DFT results

With GGA-PBE, we obtain for Cs4RuPtF12 (P-3m1) a density of 4.796 g/cm³, a mean distance to the nearest neighbour of 2.237 Å, a lattice constant a of 6.340 Å, a lattice constant c of 10.50 Å and a mean distance from the Ru site to its 6 nearest neighbours of 1.950 Å.

Calculations on BaHf2O6Sr (P4/mmm) ([001], [110] shear strain component = +6.75%) with r²SCAN yield a hole mass (harmonic mean over directions) of 1.346 m_e, an energy relative to the unstrained cell of 18.99 meV/atom and a shear stress of 6.388 GPa.

Experimentally, unstrained AgCl (rock salt (B1), Fm-3m) has a static permittivity of 12.3 (at 1 MHz). With GGA-PBE, we obtain for rock-salt AgCl (Fm-3m) (-3% (111) biaxial strain, out-of-plane dimension fixed) a static dielectric constant of 11.4.

Calculations on HfN8Si5 (Pm) with SCAN yield a hole mass (harmonic mean over directions) of 1.196 m_e.

With PBE+D3, we obtain for CdMg2O4Zn (P-4m2) (ε_[110] = -1%, uniaxial) (remark: doubtful) a hole mass (harmonic mean over directions) of 0.712 m_e.

With GGA-PBE, we obtain for β-AlLi (Fd-3m) (+2% (111) biaxial strain, out-of-plane dimension fixed) a lowest optical phonon at the zone centre (negative if imaginary) of 252.5 cm⁻¹.

With GGA-PBEsol, we obtain for BiCa6N2Si (Fm-3m) (remark: without LO-TO splitting) a highest zone-center phonon frequency of 413 cm⁻¹.

With r²SCAN, we obtain for CoO6RuV2 (R3) ((0001)-plane biaxial strain: -1%) (remark: doubtful) a lattice constant a of 4.881 Å, a lattice constant c of 14.34 Å, a density of 6.027 g/cm³, a mean distance to the nearest neighbour of 1.930 Å, a shortest distance from Co to its first shell of neighbours of 1.959 Å and a longest distance from Co to its first shell of neighbours of 2.118 Å.

With PET-MAD-S 1.6 (machine-learned potential), we obtain for In3AlP3As (P3m1) a volume of 25.0 Å³ per atom.

With GGA-PBEsol, we obtain for SeTe (Cmcm) a volume of 26.2 Å³ per atom.

Calculations on Ba3HfO9Ti2 (Pmm2) with GGA-PBE yield a calculated smallest direct gap of 2.550 eV.

Calculations on Pb5S4Se (I-4m2) with GGA-PBEsol yield a calculated band gap of 0.54 eV.

With PBE+D3(BJ), we obtain for CdS6Zn5 (P3m1) (at a pressure of 1 GPa) a hole mass (harmonic mean over directions) of 0.609 m_e.

Calculations on NiAs-type CrSb (P63/mmc) (without spin polarization) with r²SCAN (remark: doubtful) yield a mean Fermi velocity of 1.925 10⁵ m/s.

Calculations on Ge2Sn (P3m1) with PET-OMAD-S (machine-learned potential) yield a formation energy of 0.06 eV per atom.

Calculations on GdNi5 (P6/mmm) with GGA-PBEsol yield a density of states within about 0.2 eV of the Fermi level of 1.110 states/eV per atom, a spin polarisation near the Fermi level of -12.40 % and a largest spin moment on one atom of 6.869 μB.

Experiment gives unstrained AlInO5Zn2 ((1,2)-type, P63/mmc) a = 3.295, c = 22.56 Å. With r²SCAN, we obtain for AlInO5Zn2 (P63/mmc) ((0001)-plane biaxial strain: +2%) a lattice constant a of 3.314 Å, a lattice constant c of 21.97 Å, a density of 5.602 g/cm³, a mean distance to the nearest neighbour of 1.947 Å, a shortest distance from Al to its first shell of neighbours of 1.860 Å and a longest distance from Al to its first shell of neighbours of 1.914 Å.

Calculations on a 2D form of ordered GeSe0.5Te0.5 with PBE0@PBE yield an electron affinity of 3.23 eV.

Experimentally, unstrained W0.5Mo0.5S2 (alloy, P63/mmc) has a band gap of 1.4 eV (photoluminescence at ambient conditions). Calculations on ordered W0.5Mo0.5S2 (P-6m2) (ε_[1-100] = -1%, uniaxial) with PBE0@PBE yield a calculated band gap of 1.96 eV.

Calculations on AgF6InRb2 (Fm-3m) with PET-OMat-S (machine-learned potential) yield a volume of 18.8 Å³ per atom.

Calculations on C2SiTi (P63mc) with PET-OMat-S (machine-learned potential) (remark: without LO-TO splitting) yield a highest zone-center phonon frequency of 780 cm⁻¹.

Calculations on W2CuAl5 (P4/mmm) (+0.8% uniaxial strain along [100]) with r²SCAN yield a density of states within about 0.2 eV of the Fermi level of 0.093 states/eV per atom, an energy relative to the unstrained cell of 0.472 meV/atom and a uniaxial stress, positive in tension of 1.491 GPa.

With GGA-PBE, we obtain for Au2Cu2InSn (I4mm) a volume of 18.7 Å³ per atom.

With rev-vdW-DF2, we obtain for BN (Fmm2) ((010)-plane biaxial strain: +1.5%) an energy relative to the unstrained cell of 12.77 meV/atom and a mean in-plane stress, positive in tension of 15.02 GPa.

As measured, unstrained CdSe (P63mc) has a volume of 28.05 Å³/atom (diffraction). With GGA-PBE, we obtain for rock-salt CdSe (ε_[111] = +1.2%, uniaxial) a volume of 23.8 Å³ per atom.

As measured, FeO (Fm-3m) has a density of 5.7 g/cm³ (wüstite) and a = 4.293 Å (wustite). With GGA-PBE, we obtain for B1 FeO (remark: doubtful) a density of 5.962 g/cm³, a mean distance to the nearest neighbour of 2.155 Å, a lattice constant a of 4.310 Å and a mean distance from the Fe site to its 6 nearest neighbours of 2.155 Å.

Calculations on Cd4SSe2Te (Pmm2) (ε_[100] = +1.5%, uniaxial) with r²SCAN yield a longest distance from Se to its first shell of neighbours of 2.675 Å and a mean transverse strain of -0.546 %.

As measured, YAlO3 (perovskite, Pnma) has a formation enthalpy of -1813.4 kJ/mol (298 K). With DFT-LDA, we obtain for YAlO3 (R-3c) a formation energy of -3.71 eV per atom.

Calculations on CaFeH6Mg (F-43m) with MACE-MPA-0+D3(BJ) (machine-learned potential) yield a volume of 7.9 Å³ per atom.

Calculations on KScSiO4 (P63) (on the lattice of KAlSiO4) with SCAN yield a hole mass (harmonic mean over directions) of 2.945 m_e.

Calculations on NaSbTe2 (P4/mmm) with GGA-PBE (remark: doubtful) yield a density of states within about 0.2 eV of the Fermi level of 0.293 states/eV per atom.

Calculations on MnNiPt (P3m1) with GGA-PBEsol (remark: not the ground state) yield a formation energy of 0.00 eV per atom.